Crystal, Space group, System, Method, Remark, Result, lab value
HfTiS4, Cmmm, +3% equibiaxial strain in (001), DFT-PBE, -, lattice constant a 8.698 Å; lattice constant b 8.775 Å; lattice constant c 3.498 Å; density 4.411 g/cm³; mean distance to the nearest neighbour 2.452 Å; shortest distance from Ti to its first shell of neighbours 2.407 Å, -
InAlAsSb, R3m, -1.2% equibiaxial strain in (0001), DFT-PBE, -, strain normal to the (0001) plane 0.620 %, -
Zr3CrN4, C2/m, at 10 GPa, DFT-PBEsol, -, net magnetic moment 0.00 μB/atom, -
Li2SbNbO6, R3, -, DFT-PBEsol, -, formation energy -2.17 eV/atom, -
Sn2Ge2SeTe3, Cm, "+1.6% uniaxial strain along [001], other dimensions held", DFT-PBE, -, "energy relative to the unstrained cell 0.999 meV/atom; uniaxial stress, positive in tension 0.709 GPa", -
MgZnIn4O8, F-43m, -2% equibiaxial strain in (001), DFT-PBE, doubtful, hole mass (harmonic mean over directions) 4.375 m_e, -
Au3PS3, R3c, on the lattice of Ag3PS3, optB88-vdW, -, computed smallest direct gap 1.737 eV, -
Sc5N4P, I4/m, -, PET-MAD-S 1.6 (machine-learned potential), -, shear modulus (Hill average) 131.6 GPa; Young's modulus (Hill average) 309.4 GPa; elastic constant C11 347.4 GPa; elastic constant C12 89.08 GPa; elastic constant C13 62.50 GPa; elastic constant C33 313.8 GPa, -
Ni4GeSi3, Pm, -, DFT-r2SCAN, doubtful: it includes the strain energy of another functional's geometry, formation energy -0.41 eV/atom, -
Cs2PbSnBr6, P4/mmm, -1.2% equibiaxial strain in (110), DFT-PBE, -, lattice constant a 5.960 Å; lattice constant c 11.77 Å; density 4.255 g/cm³; mean distance to the nearest neighbour 3.194 Å; shortest distance from Cs to its first shell of neighbours 4.160 Å; longest distance from Cs to its first shell of neighbours 4.263 Å, -
MgTa2O6, P42/mnm, at 12 GPa, DFT-PBEsol, -, volume 10.8 Å³/atom, MgTa2O6 (P42/mnm) at ambient pressure: volume 11.38 Å³/atom (diffraction)
SiO2, P6222, uniaxial [1-100] strain of -1.2%, HSE06@PBE, -, computed smallest direct gap 7.617 eV, "unstrained SiO2 (P42/mnm): optical gap 8.75 eV (single crystal, 290 K, optical absorption threshold)"
Zr2CN, P-3m1, -, DFT-PBE, -, lattice constant a 3.238 Å; lattice constant c 5.566 Å; density 6.849 g/cm³; mean distance to the nearest neighbour 2.325 Å, -
LaBrCl2, Pm, uniaxial [100] strain of -1.5%, PBE0@PBE, -, computed band gap 6.90 eV, -
Mg3ZnO4, Pm-3m, +3.6% shear strain between [001] and [110], DFT-r2SCAN, -, computed smallest direct gap 4.164 eV, -
PbClBr, P4/nmm, -, GW (G₀W₀@PBE), -, computed band gap 3.78 eV, -
MoS2, -, "sheet, +3.6% biaxial strain in its plane", PET-OMat-S (machine-learned potential), without LO-TO splitting, highest zone-center phonon frequency 442 cm-1, -
SrCaTi2O6, I4mm, -, PBEsol0, -, computed band gap 4.24 eV, -
HfTi3S8, P-4m2, -, LAK, -, computed band gap 0.58 eV, -
LiInCl4, -, 2D slab, DFT-HSE06, -, ionization energy 9.06 eV, -
Ni, Im-3m, -, DFT (LDA), -, density of states within about 0.2 eV of the Fermi level 1.810 states/eV per atom; mean Fermi velocity 2.736 10⁵ m/s; spin polarisation near the Fermi level -25.72 %; largest spin moment on one atom 0.335 μB, "Ni (Fm-3m): ordered moment 0.6 μB (for Ni, reduced to saturation at 0 K)"
Ta6AlSiC4, P-6m2, -, DFT-r2SCAN, -, volume 13.0 Å³/atom, -
RuCo2Ni2Si10, I4mm, -, SevenNet-0 (machine-learned potential), -, shear modulus (Hill average) 16.84 GPa; Young's modulus (Hill average) 48.72 GPa; elastic constant C11 170.9 GPa; elastic constant C12 131.0 GPa; elastic constant C13 148.2 GPa; elastic constant C33 177.3 GPa, -
BaMg2Sb2, P-3m1, -, rev-vdW-DF2, -, elastic constant C33 66.45 GPa; elastic constant C44 25.50 GPa; Poisson's ratio (Hill average) 0.229; longitudinal speed of sound in a polycrystal 3.995 km/s; transverse speed of sound in a polycrystal 2.368 km/s; elastic Debye temperature 242.7 K, -